{"formula": "Mn3FeCo4 intermetallic", "sg": "Pmmm", "xc": "PBEsol", "average volume per atom [Å3/atom]": 11.1}
{"formula": "NiCo3Si8 (nickel cobalt silicide)", "sg": "Cmmm", "case": "(001) biaxial strain, ε∥ = -2.4%, ε⊥ = 0", "xc": "LDA", "DOS within ~0.4 eV of EF [states/eV per atom]": 0.259, "total energy per atom referenced to zero strain [meV atom⁻¹]": 21.38, "direction-averaged in-plane stress σip (positive for tension) [GPa]": -12.35}
{"formula": "Mg3HfAu4 intermetallic", "sg": "P4/mmm", "xc": "PBEsol", "incompressibility [GPa]": 100}
{"formula": "Hf5Fe4Al", "sg": "P4/mmm", "xc": "LDA", "E_f [eV atom⁻¹]": -0.38}
{"formula": "Au2GaSe3", "sg": "Cc", "xc": "r2SCAN", "calculated electronic band gap [eV]": 0.00}
{"formula": "LiS8", "sg": "Cm", "case": "at 4.5 GPa", "xc": "r2SCAN", "DOS within ~0.2 eV of EF [states/eV per atom]": 0.190}
{"formula": "AlO (aluminum(II) oxide)", "sg": "Imm2", "xc": "r2SCAN-L", "remark": "doubtful", "effective mass of electrons [m_0]": 0.76}
{"formula": "MnFe3Co3", "sg": "Fmm2", "case": "+2.4% uniaxial strain along [010]", "xc": "r2SCAN+rVV10", "DOS within ~0.2 eV of EF [states/eV per atom]": 0.551, "spin polarization near the Fermi level [%]": -45.09, "highest spin moment of any atom [μB]": 3.379}
{"formula": "C4H10Se", "sg": "P1", "case": "+0.5% biaxial strain in the (010) plane", "xc": "HSE06+D3", "effective mass of electrons [m_0]": 1.05}
{"formula": "VMoSi (vanadium molybdenum silicide)", "sg": "Pnma", "case": "lattice fixed to that of HfMoSi", "xc": "WC", "DOS within ~0.4 eV of EF [states/eV per atom]": 0.963}
{"formula": "ordered Cd0.5Hg0.5GeP1.5As0.5", "sg": "P1", "xc": "PBEsol", "optical absorption threshold at 10 per micron [eV]": 1.383, "reflectance at 589 nm [%]": 43.09, "index of refraction at 589 nm": 3.858, "optical extinction coefficient at a wavelength of 589 nm": 1.875, "index of refraction at 193 nm": 1.262, "optical extinction coefficient at a wavelength of 193 nm": 2.391}
{"formula": "MgVF6 (magnesium vanadium fluoride)", "sg": "C2/m", "case": "(100) biaxial strain, ε∥ = +2%, ε⊥ = 0", "xc": "HISS", "magnetic moment [Bohr magnetons per atom]": 0.12}
{"formula": "Sn2Ge2Si3", "sg": "R3m", "case": "(0001)-plane biaxial strain: +1.6%", "xc": "vdW-DF", "calculated electronic band gap [eV]": 0.00}
{"formula": "Zn3STe2", "sg": "P1", "xc": "Stillinger-Weber (force field)", "remark": "doubtful: it relaxed to a cell whose proportions differ from the given one's by over 8%", "transverse wave speed cT in a polycrystalline solid [km/s]": 2.144, "Debye temperature derived from elastic moduli [K]": 249.9}
{"formula": "LiTaTe2 (lithium tantalum telluride)", "sg": "P6_3/mmc", "xc": "MN12-SX", "calculated electronic band gap [eV]": 1.03}
{"formula": "MgIn2Te4 (magnesium indium telluride)", "sg": "I422", "case": "pressurized to 4 GPa", "xc": "WC", "calculated electronic band gap [eV]": 0.00}
{"formula": "AuAsO4", "sg": "C2/c", "xc": "MS2", "calculated electronic band gap [eV]": 2.42}
{"formula": "LaAgIn5 intermetallic", "sg": "P4/mmm", "xc": "HSE06", "second-order elastic constant C33 [GPa]": 90.47, "second-order elastic constant C44 [GPa]": 16.07, "Voigt-Reuss-Hill Poisson ratio ν_VRH": 0.316, "longitudinal sound speed in the polycrystalline material [km/s]": 3.335, "transverse wave speed cT in a polycrystalline solid [km/s]": 1.731, "Debye temperature derived from elastic moduli [K]": 194.7}
{"formula": "Ba4NiBiO8 (barium nickel bismuth oxide)", "sg": "Cmmm", "xc": "TM", "DOS within ~0.4 eV of EF [states/eV per atom]": 0.153}
{"formula": "K4NiPtSe4", "sg": "Cm", "xc": "r2SCAN", "remark": "doubtful: it includes the strain energy of another functional's geometry", "E_f [eV atom⁻¹]": -1.00}
{"formula": "Sr2FeTaO6 (strontium iron tantalum oxide)", "sg": "Fm-3m", "xc": "r2SCAN", "remark": "doubtful: two programs disagree under PBEsol", "incompressibility [GPa]": 177}
{"formula": "SrO2 (strontium peroxide)", "sg": "Pnma", "case": "(001)-plane biaxial strain: +1.6%", "xc": "r2SCAN", "optical absorption threshold at 10 per micron [eV]": 6.501, "reflectance at 589 nm [%]": 6.931, "index of refraction at 589 nm": 1.715, "optical extinction coefficient at a wavelength of 589 nm": 0.000, "index of refraction at 193 nm": 1.957, "optical extinction coefficient at a wavelength of 193 nm": 0.141}
{"formula": "MnPt3 intermetallic", "sg": "P4/mmm", "case": "(001)-plane biaxial strain: +2.4%", "xc": "r2SCAN", "magnetic moment [Bohr magnetons per atom]": 0.00, "experiment": "unstrained MnPt3 (Cu3Au type, Pm-3m): saturation moment per atom = 1.03 μB (77 K)"}
{"formula": "ordered Sn1.5Si1.5Pb", "sg": "P3m1", "case": "pressurized to 1 GPa", "xc": "MS-B86bl", "average volume per atom [Å3/atom]": 30.2}
{"formula": "chalcopyrite cadmium silicon arsenide", "case": "pressurized to 1 GPa", "xc": "HSE06", "volumetric strain [%]": -1.391}
{"formula": "L12 Ag3In", "case": "under uniaxial strain of -1.2% in the [110] direction", "xc": "vdW-DF-cx", "average volume per atom [Å3/atom]": 18.1, "experiment": "unstrained Ag3In (Pm-3m): volume = 17.79 Å³/atom (diffraction)"}
{"formula": "Cu5Co2Ni5", "sg": "C2/m", "xc": "r2SCAN", "average volume per atom [Å3/atom]": 11.0}
{"formula": "Ba2Ir2Al7Cd intermetallic", "sg": "P2/m", "xc": "PET-MAD-S 1.6 (machine-learned potential)", "average volume per atom [Å3/atom]": 22.1}
{"formula": "GeBi2Sb2Te7", "sg": "P-3m1", "xc": "TASK", "remark": "doubtful: the result may have an error that comes from the set-up or the analysis", "effective mass of electrons [m_0]": 0.28}
{"formula": "Hf3NbC2Si2", "sg": "P-6m2", "xc": "PBEsol", "remark": "doubtful", "total energy with respect to the P3m1-ordered phase [meV atom⁻¹]": -2.015}
{"formula": "GdPd2P2 (gadolinium palladium phosphide)", "sg": "I4/mmm", "case": "lattice fixed to that of GdNi2P2", "xc": "HSE06", "calculated electronic band gap [eV]": 0.00}
{"formula": "WCo3Si4", "sg": "R3", "xc": "BLYP", "average volume per atom [Å3/atom]": 12.9}